First-principles data

[r2SCAN] Sc4BAs2 (space group I4/mmm), on the lattice of Sc4BSb2: calculated bandgap energy = 0.0 eV
[PBEsol] Pb₇Se₆Te (space group C2/m, no. 12): cell volume per atom = 29 Å³/atom
[PBEsol+D3(BJ)] GaIn₇Se₅S₃ (space group P3m1, no. 156): cell volume per atom = 26 Å³/atom
[PET-OMAD-S (machine-learned potential)] Ru₃Nb (space group P6₃/mmc, no. 194): enthalpy of formation = -0.1 eV per atom
[evGW0@r2SCAN] ordered GaTe₀.₅S₀.₅ (space group R3m, no. 160), -2% uniaxial strain along [1-100]: calculated E_g^dir = 1.714 eV
[PBEsol] CuAu₂Y₃Mg₃ (space group P6̄2m, no. 189), +1.2% biaxial strain in the (11-20) plane: near-Fermi-level density of states (DOS, window half-width ≈ 0.2 eV) = 0.783 states/eV per atom, energy difference ΔE with respect to the unstrained lattice = 1.936 meV/atom, average in-plane stress (tensile positive) = 1.185 GPa
[rVV10] Ti2Sn2S7Se (space group P3m1): enthalpy of formation = -0.9 eV per atom
[SevenNet-0 (machine-learned potential)] IrSmCa₂ (space group Cmcm, no. 63): incompressibility = 29 GPa
[rMS-RPBEl] Ac₂SiI₂ (space group P3̄m1, no. 164), +2% biaxial strain in the (0001) plane: hole effective mass (harmonic mean over directions) = 0.602 m₀
[r2SCAN+D3(BJ)] hexagonal close-packed Al, -1.6% uniaxial strain along [0001]: calculated bandgap energy = 0.0 eV; vs experiment: unstrained Al (Fm-3m): band gap = 0 eV (a metal, no gap)
[r2SCAN] LaAlSe3 (space group R-3c): enthalpy of formation = -1.5 eV per atom
[SOGGA11-X] ZrAlAgTe₄ (space group I4̄, no. 82): calculated E_g^dir = 3.542 eV
[HISS] Ga₂InBSb₄ (space group R3m, no. 160): calculated bandgap energy = 0.0 eV
[r2SCAN+SOC] Cu₂SiTe₃ (space group Imm2, no. 44): enthalpy of formation = -0.1 eV per atom
[SOGGA] Sr₂SiGeH₁₂ (space group R3̄m, no. 166), +1.2% biaxial strain in the (0001) plane: energy difference ΔE with respect to the unstrained lattice = 0.671 meV/atom, average in-plane stress (tensile positive) = 1.168 GPa
[r2SCANh] C₆H₆S₆ (space group P2₁/c, no. 14), +2.4% uniaxial strain along [010]: calculated E_g^dir = 3.409 eV
[MACE-MPA-0 (machine-learned potential)] Zr2FeIr2CoGa2 (space group P-4m2) (remark: without LO-TO splitting): ω_max(Γ) = 224 cm-1
[HSE06+D3(BJ)] Bi2S2Se (space group R3m): average electron effective mass = 0.19 m₀
[PBEsol] ScTlS2 (space group R-3m) (remark: without LO-TO splitting): ω_max(Γ) = 310 cm-1
[LDA] RhNaS₂ (space group P3̄m1, no. 164): calculated E_g^dir = 1.008 eV
[MACE-MPA-0 (machine-learned potential)] CaNiPH (space group P63mc): enthalpy of formation = -0.7 eV per atom
[HSE06] Ni2CuIn2 (space group P-3m1) (remark: doubtful: it includes the strain energy of another functional's geometry): enthalpy of formation = -0.1 eV per atom
[r2SCAN+D3(BJ)] C₂H₁₀N₂O₅ (space group P2₁2₁2, no. 18), at 4 GPa: softest optical mode frequency at q = 0 (negative if unstable) = 71.22 cm-1
[revTPSS] LaCN₂Cl (space group P2₁/m, no. 11), -3.6% biaxial strain in the (001) plane: cell volume per atom = 15 Å³/atom; vs experiment: unstrained LaCN2Cl (P21/m): volume = 15.92 Å³/atom (diffraction)
[MACE-MPA-0 (machine-learned potential)] AgAu₂Sc₃ (space group P4/mmm, no. 123): G_Hill = 37.46 GPa, VRH Young's modulus = 97.00 GPa, c11 = 118.0 GPa, c12 = 61.28 GPa, c13 = 59.91 GPa, c33 = 110.7 GPa
[r2SCAN] Zn₃Cd₂MgTe₆ (space group Cm, no. 8), -0.75% biaxial strain in the (010) plane: hole effective mass (harmonic mean over directions) = 0.286 m₀, energy difference ΔE with respect to the unstrained lattice = 0.991 meV/atom, average in-plane stress (tensile positive) = -0.609 GPa
[BLYP] CaZn5O6 (space group P3m1): enthalpy of formation = -1.8 eV per atom
[PBEsol] Pb₂AgCa (space group P4/nmm, no. 129): cell volume per atom = 26 Å³/atom
[HSE06] MnN₂Se₂ (space group C2/m, no. 12), spins parallel: calculated bandgap energy = 0.0 eV
[SevenNet-l3i5 (machine-learned potential)] ScAg2O4 (space group I41/a): cell volume per atom = 12 Å³/atom
[PBEsol] HfZrBa₂O₆ (space group P4/mmm, no. 123): enthalpy of formation = -3.5 eV per atom
[BLYP] RuCrP (space group Pnma, no. 62): total magnetic moment per atom = 0.0 μB/atom